## Mn$_{5}$HgS$_{2}$Te$_{4}$ (No. 156)
DFT-PBEsol results
remark: not the ground state
theoretical bandgap: 0.00 eV

## Sr2Ag3In (Cm)
HSE12s results
theoretical bandgap: 0.00 eV

## BaMgSe$_{2}$ (No. 8)
PBEsol+D3(BJ) results
theoretical bandgap: 1.75 eV

## Ti6Se5O (P-62m)
DFT-HSE06 results
theoretical bandgap: 0.00 eV

## Sc$_{2}$PdAg (No. 123)
DFT-HSE06 results
theoretical bandgap: 0.00 eV

## Be$_{2}$Cd$_{3}$S$_{3}$Se$_{2}$ (No. 160)
DFT-HSE06 results
theoretical bandgap: 1.68 eV

## CuNiO$_{2}$ (No. 47)
DFT-HSE06 results
remark: doubtful: it relaxed to a cell whose proportions differ from the given one's by over 8%
theoretical bandgap: 0.26 eV
experiment: CuNiO2 (phase not stated): band gap = 2.4 eV (sol-gel film on p-Si)

## Sr$_{2}$Ir$_{2}$AlSi (No. 99), -3% (001) biaxial strain
vdW-DF-cx results
remark: doubtful: it relaxed to a cell whose proportions differ from the given one's by over 8%
theoretical bandgap: 0.00 eV

## AgTi4 (I4/mmm), +4.5% shear strain between [100] and [001]
HISS results
theoretical bandgap: 0.00 eV

## Na$_{2}$MnSnTe$_{4}$ (No. 81)
HSE12 results
theoretical bandgap: 1.79 eV

## ZrReS$_{2}$Te$_{2}$ (No. 156)
rVV10 results
theoretical bandgap: 0.00 eV

## KAu (No. 225)
GLLB-SC results
theoretical bandgap: 5.35 eV

## ZrSnO$_{4}$ (No. 65), P = 4 GPa
AK13 results
theoretical bandgap: 3.27 eV

## rutile SnO$_{2}$, -3% [001] uniaxial strain
vdW-DF3-opt1 results
theoretical bandgap: 1.15 eV
experiment: SnO2 (P42/mnm): band gap = 3.5 eV (n-type electrode)

## NaIn$_{2}$I$_{3}$ (No. 71), -3% (010) biaxial strain
DFT-HSE06 results
theoretical bandgap: 1.97 eV

## Cd$_{2}$Zn$_{4}$SOTe$_{4}$ (No. 5)
DFT-HSE06 results
theoretical bandgap: 0.98 eV

## ScV$_{5}$ (No. 65)
DFT-HSE06 results
theoretical bandgap: 0.00 eV

## Bi$_{4}$TeSO$_{12}$ (No. 21)
DD-RSH-CAM+SOC results
theoretical bandgap: 3.74 eV

## TiNbGaAl (No. 47), +1% (100) biaxial strain
DFT-r2SCAN results
theoretical bandgap: 0.00 eV

## La3YSb4 (Cmmm)
optB88-vdW results
theoretical bandgap: 0.00 eV

## Li$_{2}$ScTlS$_{2}$Se$_{2}$ (No. 1)
evGW0@r²SCAN results
theoretical bandgap: 3.31 eV

## delafossite LaCuO$_{2}$, +2% [11$\bar{2}$0] uniaxial strain
DFT (LDA) results
theoretical bandgap: 2.24 eV

## InGaPSb (No. 156), shear strain of +2.25% between the [0001] and [1$\bar{1}$00] directions
DFT-HSE06 results
theoretical bandgap: 0.55 eV

## Ta$_{2}$W$_{4}$Mo (No. 166), uniaxial [0001] strain of +1.6%, laterally clamped
DFT-HSE06 results
theoretical bandgap: 0.00 eV

## RuB (No. 109)
rev-vdW-DF2 results
theoretical bandgap: 0.00 eV

## tetragonal IrAgRb$_2$Cl$_6$ (I4/m, tetragonal)
DFT-HSE06 results
theoretical bandgap: 2.52 eV

## zincblende SiGe
r²SCANh results
theoretical bandgap: 1.21 eV
experiment: Si0.5Ge0.5 (alloy, amorphous): optical gap = 1.43 eV (film, hydrogenated a-Si,Ge:H, about 50 at.% Ge, magnetron sputtered, Tauc plot)

## TiWGe$_{2}$Si$_{2}$ (No. 5)
DFT (LDA) results
theoretical bandgap: 0.00 eV

## Sc2OSeF2 (R-3m), on the lattice of Lu2OSeF2
DFT-PBEsol results
theoretical bandgap: 1.33 eV

## wurtzite SiC, -1.2% [1$\bar{1}$00] uniaxial strain
GW (G₀W₀@HSE06) results
theoretical bandgap: 3.41 eV
experiment: unstrained SiC (2H, P63mc): band gap = 3.3 eV (298 K, indirect, approximate)

## VPtGa (F-43m)
DFT-PBEsol results
theoretical bandgap: 0.22 eV

## CuS$_{2}$ (No. 58)
DFT-PBEsol results
theoretical bandgap: 0.00 eV
experiment: CuS2 (Pa-3): band gap = 0 eV (a metal, no gap)